Mg3CdZn2Te6 in P3m1; MACE-MPA-0+D3(BJ) (machine-learned potential); K0: 45 GPa
SrAgAs in P63/mmc, uniaxial strain ∥ [1-100]: -1.2%; DFT (LDA); strain-induced change in total energy: 1.273 meV per atom; axial stress under uniaxial loading (tensile positive): -1.433 GPa
Bi3AsSe3 in R3m; PBE0@PBE; calculated Eg: 2.21 eV
AlYO3 in P3m1; DFT (LDA); lowest Γ-point phonon frequency excluding acoustic modes (imaginary reported as negative): 146.8 cm-1; direction-averaged optical dielectric constant: 4.112; long-wavelength refractive index n∞ averaged over polarisation directions: 2.028; linear birefringence (e-ray index minus o-ray index): -0.079; vs expt.: AlYO3 (Pnma): refractive index = 1.95 (single crystal, at 370 nm, Ce-activated), size of the birefringence = 0.017 (single crystal, at 589 nm); AlYO3 (orthorhombic distorted perovskite (Pbnm), Pnma): electronic permittivity = 3.625 (single crystal, along b, 300 K, spectroscopic ellipsometry)